Calculated properties

Formula  Space group  System  Method  Volume [Å³ per atom]  expt.
B2 RuAl  Pm-3m  at 12 GPa  r2SCAN  13  RuAl (Pm-3m) at ambient pressure: volume 13.39 Å³/atom (diffraction)
Ta₂NbP₃  #174  -  r2SCAN  18  -
lithium nitrate  #167  uniaxial strain ε = +2.25% along [112̄0]  PBEsol  10  -
GeSiC₂  #156  under biaxial strain of +3.6% in the (112̄0) plane  r2SCAN  12  -
InScZnO₄  #160  -  LDA  12  -
CoNi₃Si₄  #146  -  PET-OMat-S (machine-learned potential)  11  -
InAlSb₂  #160  -  r2SCAN  32  -
B2 YZn  #221  under biaxial strain of +2% in the (111) plane  LDA  22  unstrained YZn (Pm-3m): volume 22.56 Å³/atom (diffraction)
WMo2Si6  C222  -1.5% biaxial strain in the (001) plane  PBEsol  13  -
KAgSnF₆  #216  -  PBE+D3(BJ)  19  -
Sc₇AlN₈  #10  -  PBE  11  -
K2Sr3La2O7  Immm  +1.2% uniaxial strain along [100]  PBEsol  18  -
Ni₆MgAlC₂  #123  -  PBE  11  -
NbPdGe  P4/nmm  -  PET-MAD-S 1.6 (machine-learned potential)  17  -
W₂SSe₃  #164  -  GFN1-xTB (tight binding)  18  -
rock salt titanium(III) nitride  #225  -  CHGNet 0.3.0 (machine-learned potential)  10  volume 9.49 Å³/atom (diffraction)
CoNiSi₂  #123  -  PBEsol  11  -
hafnium zirconate  #14  -  MACE-MPA-0+D3(BJ) (machine-learned potential)  13  -
nickel diantimonide  #58  under biaxial strain of +2.4% in the (001) plane  PBE  22  unstrained NiSb2 (Pnnm): volume 19.00 Å³/atom (diffraction)
ZrTiSe₂S₂  #156  -  PBE+D3(BJ)  21  -
In2Ga3AlP6  Cm  at 9 GPa  r2SCAN  18  -
ScBiAl2O6  R3  -  PBE  11  -
NbW₂  #69  under biaxial strain of +1.6% in the (001) plane  PBE  17  -
TiSnS₄  #164  -  LDA  20  -